[OFR2] tetragonal perovskite SrNbO3 (I4/mcm): cell volume per atom = 13 Å3/atom [observed: SrNbO3 (Pnma): volume 13.07 Å³/atom (diffraction)]
[rev-vdW-DF2] Cu2 Hf1 Ir1 (P4/mmm): N(E) within ~0.2 eV of EF = 0.761 states/eV per atom, mean Fermi speed = 3.463 10⁵ m/s
[PBEsol] MgPbSeS (P1) (remark: doubtful: it relaxed to a cell whose proportions differ from the given one's by over 8%): electron effective mass m* = 0.35 m0
[PBEsol] B1 Ir6 Y2 (Fm-3m) (remark: without LO-TO splitting): highest optical phonon frequency at Γ = 618 cm-1
[PBEsol] Ga1 In2 N7 Sc4 (R3m): electron effective mass m* = 0.43 m0
[LDA] Br2 Cl1 H1 Na4 (P2/m): orientationally averaged effective hole mass (harmonic average) = 1.961 m0
[r2SCAN] Cu1 N2 Ti3 (P63/mmc): cell volume per atom = 11 Å3/atom
[PBEsol] Ba1 O3 S1 (P21/m): VRH shear modulus G = 28.48 GPa, E_VRH = 72.91 GPa, νH = 0.280, polycrystalline P-wave velocity = 4.532 km/s, polycrystalline transverse sound velocity = 2.506 km/s
[HSE06] 4H-SiC (P63mc), +1% biaxial strain in the (10-10) plane: calculated bandgap energy = 3.0 eV [observed: unstrained SiC (4H, P63mc): band gap 3.26 eV (indirect)]
[r2SCAN] zinc-blende BeO: static εr = 7 [observed: BeO (P63mc): static permittivity 6.7 (at 10 GHz)]
[SevenNet-0 (machine-learned potential)] Ag2 Cu1 Pd5 (I4/mmm) (remark: without LO-TO splitting): highest optical phonon frequency at Γ = 202 cm-1
[PBEsol] Si1 Zn2 (Immm) (remark: doubtful: two programs disagree under PBEsol): incompressibility = 80 GPa
[RPA@r²SCAN] Al1 Au2 Zr1 (Fm-3m): enthalpy of formation = -0.5 eV/atom
[PET-MAD-S 1.6+D3(BJ) (machine-learned potential)] Al1 H3 Na3 Sb3 Sc2 (R3) (remark: doubtful: the cell is unstable against strain in DFT): VRH shear modulus G = 10.96 GPa, E_VRH = 30.14 GPa, elastic stiffness constant C11 = 68.32 GPa, elastic stiffness constant C12 = 59.14 GPa, elastic stiffness constant C13 = 15.83 GPa, elastic stiffness constant C33 = 58.46 GPa
[PET-OMat-S (machine-learned potential)] trirutile-type MgBi2O6, +1% biaxial strain in the (001) plane: frequency of the lowest Γ-point optical mode (negative values denote imaginary frequencies) = 66.44 cm-1
[AM05] TaWV4 (Cmmm): N(E) within ~0.2 eV of EF = 1.366 states/eV per atom
[MS-B86bl] Hg1 Mg2 S1 Se2 (P3m1): cell volume per atom = 27 Å3/atom
[PBEsol] O2 Sr1 (Immm), on the lattice of CaO2: calculated bandgap energy = 2.0 eV
[DD-r²SCANH] Cd2 Te3 Zn1 (Imm2): calculated Eg (direct) = 1.946 eV
[HSE06] C1 Mo1 N1 Ti1 (P-6): N(E) within ~0.4 eV of EF = 0.341 states/eV per atom
[LMBJ] Li2 Na1 Nb3 O6 (Cm) (remark: doubtful): electron effective mass m* = 1.95 m0
[r2SCAN] Mg1 S2 Se2 Zn3 (Amm2): a = 3.946 Å, cell length b = 7.940 Å, length of lattice vector c = 11.19 Å, crystallographic density Dx = 4.192 g cm⁻³, mean nearest-neighbour (NN) spacing = 2.392 Å
[r2SCAN] Ag1 Pd10 Zn1 (C2/m): N(E) within ~0.4 eV of EF = 1.205 states/eV per atom
[LDA] Se6 Ta1 Ti1 Zr1 (P3m1), -0.75% biaxial strain in the (0001) plane: N(E) within ~0.2 eV of EF = 0.414 states/eV per atom, energy relative to the unstrained structure = 1.206 meV/atom, average in-plane normal stress (+ tensile, − compressive) = -1.105 GPa
[PET-OMat-S (machine-learned potential)] As1 Au1 Ba2 (R3m): VRH shear modulus G = 11.29 GPa, E_VRH = 29.06 GPa, total energy with respect to the Fm-3m structure = 39.30 meV/atom, νH = 0.286, polycrystalline P-wave velocity = 2.561 km/s, polycrystalline transverse sound velocity = 1.401 km/s
[PBEsol] Ni1 Pd1 Si2 (Pmc21): cell volume per atom = 13 Å3/atom
[r²SCAN+rVV10] Cs2 F5 Fe1 (P4/mmm): maximum local spin moment = 4.118 Bohr magnetons
[PBEsol] Mg1 O4 W1 (I41/a): electron effective mass m* = 1.53 m0
[AM05] C2 I1 K1 N2 (C2/m): cell volume per atom = 27 Å3/atom
[PBEsol+D3] F2 Mg4 O3 (C2/m): cell volume per atom = 10 Å3/atom
[PBEsol] Ti3Zn6SiGe2 (C2/m): incompressibility = 124 GPa
[r²SCAN+rVV10] Mo1 Pt1 Te4 (P-6m2): cell volume per atom = 26 Å3/atom